Computed values

DFT (PBE) gives Ga1 Ti2 in P6_3/mmc a formation energy of -0.40 eV per atom. Experimentally, Ga1 Ti2 (P63/mmc) has a formation enthalpy of -117 kJ/mol (powder, 298 K, direct synthesis calorimetry). DFT (r2SCAN) predicts that Ga1 La1 Pt1 in Pnma has a formation energy of -1.12 eV per atom.